MACE-MPA-0+D3(BJ) (machine-learned potential) gives W3MoS2Se6 (Pm) (+4.5% uniaxial strain along [010]) a V/N of 20.6 A^3/atom.
PBE predicts that chalcopyrite CuAlS2 (I-42d) (-1% uniaxial strain along [001]) has a V/N of 18.9 A^3/atom. As measured, unstrained CuAlS2 (I-42d) has a volume of 18.38 Å³/atom (diffraction).
MACE-MPA-0 (machine-learned potential) predicts that Ti3Nb3C4 (P-3m1) has a V/N of 13.1 A^3/atom.
PET-MAD-S 1.6 (machine-learned potential) gives GaInN2 (Cm) a V/N of 13.3 A^3/atom.
MACE-MPA-0 (machine-learned potential) predicts that Li4MoFe3P4 (Amm2) has a V/N of 14.1 A^3/atom.
PET-OMAD-S+D3(BJ) (machine-learned potential) gives ordered Hg0.5Zn0.5S (P3m1) (-1.6% isotropic strain within the (0001) plane) a V/N of 21.0 A^3/atom.
PET-MAD-S 1.6+D3(BJ) (machine-learned potential) predicts that BaSnO3 (Imma) (+1.6% uniaxial strain along [001]) (remark: doubtful) has a V/N of 14.1 A^3/atom. Experimentally, unstrained BaSnO3 (Pm-3m) has a volume of 13.87 Å³/atom (diffraction).
revTPSS predicts that PtSb4 (Ccce) has a V/N of 24.6 A^3/atom.
PBE gives ordered Sc0.75Al0.25N (P4/mmm) (uniaxial [110] strain of +2.4%) a V/N of 11.0 A^3/atom.
PET-OMat-S (machine-learned potential) gives FeSi-type RuSi a V/N of 13.3 A^3/atom.
PET-OMAD-S (machine-learned potential) predicts that beta-tin Si (I41/amd) has a V/N of 15.0 A^3/atom. Experimentally, Si (Fd-3m) has a volume of 20.02 Å³/atom (300 K, diffraction).
PBE gives ordered In0.75Ga0.25S (I-42m) a V/N of 25.2 A^3/atom.